Calculated properties

[SevenNet-l3i5+D3(BJ) (machine-learned potential)] HfZrCl4F4 (space group P2): min. optical phonon freq. at Γ (imag. as negative) = 36.02 1/cm
[GGA-PBEsol] Ta2W3C2N3 (space group No. 156): a-axis lattice constant = 2.908 Å, lattice parameter c = 14.22 Å, density = 15.62 g/cm³, mean nearest-neighbour distance = 2.187 Å, smallest first-neighbour distance of nitrogen = 2.174 Å, distance from nitrogen to the furthest atom in its first coordination sphere = 2.247 Å
[GGA-PBE] NaLaZr2O6 (sodium lanthanum zirconium oxide) (space group No. 225) (remark: doubtful: it includes the strain energy of another functional's geometry): formation energy per atom = -3.1 eV/atom
[GGA-PBE] cubic perovskite lead hafnium oxide, Pmmm prior to relaxation: average volume per atom = 14 Å³ per atom [observed: PbHfO3 (Pbam): volume = 14.10 Å³/atom (100 K, diffraction)]
[GGA-PBE] columbium (space group No. 229): compression modulus = 170 GPa [observed: bulk modulus = 170 GPa (bcc)]
[GGA-PBE] HfNbSi2O8 (space group No. 3), -3.6% uniaxial deformation along [100], cell otherwise fixed: axial stress under uniaxial loading (tensile positive) = -7.919 GPa
[PET-OMat-S (machine-learned potential)] Sc6Al2CN (space group No. 225): arithmetic mean of the Voigt and Reuss shear moduli = 84.92 GPa, E_Hill = 199.0 GPa, C11 = 217.4 GPa, C12 = 42.90 GPa, C44 = 83.39 GPa
[SCAN] lead scandium tantalum oxide (space group No. 25), in the Ba2ScTaO6 lattice: computed energy gap = 2.7 eV